DFT results

crystal  symmetry  system  method  remark  result  measured
Mo₃TiS₄Te₄  P3m1, trigonal  -  PBE+D3(BJ)  -  lattice constant a 3.342 Å; lattice constant c 25.73 Å  -
hexagonal CdS  -  -  GGA-PBEsol  -  volume 24.8 Å³/atom  volume 25.12 Å³/atom (diffraction)
SnSi2Ge3  Imm2  (010) surface, 6.1 Å film, hydrogen-capped  GGA-PBE  -  ionization potential 4.27 eV  -
MoO₃-II  -  free-standing 2D crystal, 1 layer  rev-vdW-DF2  -  calculated band gap 1.66 eV  bulk MoO3 (orthorhombic alpha-MoO3, Pnma): band gap 3.2 eV
Al₂Ga₂InAs₅  Cm, monoclinic  -  GGA-PBE  -  calculated widest gap near the Fermi level 0.253 eV; calculated gap between filled and empty levels 0.253 eV  -
CoNiCu  I4mm  (110) surface, 8.7 Å film  r²SCAN  -  work function 4.64 eV  -
LuLaCO (112̄0) surface  R3m, rhombohedral  7.1 Å film  GGA-PBEsol  -  calculated band gap 0.70 eV  -
K2PtBr4  P4/mmm  Se substituting for Br, under +2.4% of biaxial strain in the (001) plane (on the ordered crystal's own axes), 12.5% Se  GGA-PBE  -  lattice constant a 7.679 Å; lattice constant c 4.349 Å; mean distance from the doped site to its nearest neighbour 2.364 Å; change in volume per atom -1.182 %  -
2H-AlN (101̄0) surface  -  10.8 Å film  PBE+D3  -  calculated smallest direct gap 2.732 eV  bulk AlN (P63mc): band gap 6.1 eV
D019 Al₃Y  P6₃/mmc, hexagonal  neutral native Al interstitial, 24-atom cell  r²SCAN  -  largest shift of a host atom 0.874 Å  -
Al₃GaSb₃As  Pm, monoclinic  -  GGA-PBEsol  -  bulk modulus 57 GPa  -
Re₂Ta  I4/mmm, tetragonal  -  vdW-DF  doubtful: the k-mesh, or the interpolation on it, may be too coarse  density of states within about 0.4 eV of the Fermi level 0.649 states/eV per atom  -
Sn₂S₃Se  P3m1, trigonal  neutral H at an interstitial site, 24-atom cell  LDA  -  calculated widest gap near the Fermi level 0.392 eV; calculated gap between filled and empty levels 0.000 eV  -
Co₄NbTa  F4̄3m, cubic  -  GGA-PBE  -  lattice constant a 6.719 Å  -
Ti₅CN₄ (010) surface  Immm, orthorhombic  8.5 Å film  r²SCAN  doubtful: it includes the strain energy of another functional's geometry  surface energy 1.53 J/m2  -
Ga₂SbAs  Pmm2, orthorhombic  neutral missing Ga atom (next to 1 As and 3 Sb), 24-atom cell  GGA-PBE  -  mean outward shift of the defect site's first shell of neighbours -0.317 Å; largest shift of a host atom 0.365 Å  -
BaSb₂  C2/m, monoclinic  -  GGA-PBE  -  shortest distance between two atoms 2.992 Å  -
BaNCSCl  P21/m  (010) surface, 4.6 Å film  GGA-PBE  -  ionization potential 6.41 eV  -
3R-TaS₂  -  free-standing 2D crystal, 1 layer  PBE+D3(BJ)  -  mean distance to the nearest neighbour 2.474 Å; height between the outermost atoms 3.139 Å; lattice constant a 3.312 Å  -
CeAgSb2  P4/nmm  -  r²SCAN  -  magnetic moment 0.18 μB/atom  saturation moment per atom 0.1 μB (tetragonal ZrCuSi2 type, single crystal, 2 K, SQUID magnetometry)
3C-GaP  -  Sn substituting for Ga, 1 in 16  r²SCAN  -  lattice constant a 5.479 Å; mean distance from the doped site to its 4 nearest neighbours 2.522 Å; change in volume per atom 1.674 %  -
willemite-II Si₃N₄  -  In substituting for Si, 1 in 12  GGA-PBE  doubtful  net spin moment of the cell 0.006 μB; largest spin moment on one atom 0.000 μB  -
BiSbTe₃  -  neutral Te antisite on the Sb site in a sheet, 20-atom cell  GGA-PBE  -  work function 4.78 eV  -
PtSn₂SSe₅  P3m1, trigonal  I substituting for S, 1 in 4  rev-vdW-DF2  -  lattice constant a 3.823 Å; lattice constant c 17.29 Å; mean distance from the doped site to its 3 nearest neighbours 2.753 Å; change in volume per atom 2.105 %  -
PtCoO2  R-3m  (11-20) surface, 5.6 Å film  r²SCAN  -  mean distance to the nearest neighbour 1.885 Å; distance between the film's outermost nuclei 4.218 Å; shortest distance between two atoms 1.837 Å  -
LiRbF₂ (001) surface  C2/c, monoclinic  7.7 Å film  GGA-PBE  -  electron affinity 0.92 eV  -
GaReBe₄  F4̄3m, cubic  Cd substituting for Ga, 1 in 4  GGA-PBE  -  density of states within about 0.4 eV of the Fermi level 0.465 states/eV per atom  -
PdNi  P-6m2  -  MACE-MPA-0 (machine-learned potential)  -  elastic constant C44 56.58 GPa; Poisson's ratio (Hill average) 0.329; longitudinal speed of sound in a polycrystal 4.988 km/s; transverse speed of sound in a polycrystal 2.518 km/s; elastic Debye temperature 354.2 K  -
alpha-Ti  P63/mmc  (10-10) surface, 15.1 Å film  GGA-PBEsol  -  density of states within about 0.2 eV of the Fermi level 1.422 states/eV per atom  -
AlGaAsSb  Pm, monoclinic  -  PET-OMat-S+D3(BJ) (machine-learned potential)  -  volume 25.9 Å³/atom  -
2H-ZnSe (101̄0) surface  -  6.9 Å film  HSE06@PBE  -  calculated band gap 2.88 eV  bulk ZnSe (wurtzite, P63mc): band gap 2.8 eV (0 K, direct)
Ti₂ZrHfSi₈  C222, orthorhombic  neutral missing Si atom (next to 2 Hf, 9 Si and 3 Ti), 36-atom cell  GGA-PBEsol  -  density of states within about 0.4 eV of the Fermi level 0.425 states/eV per atom  -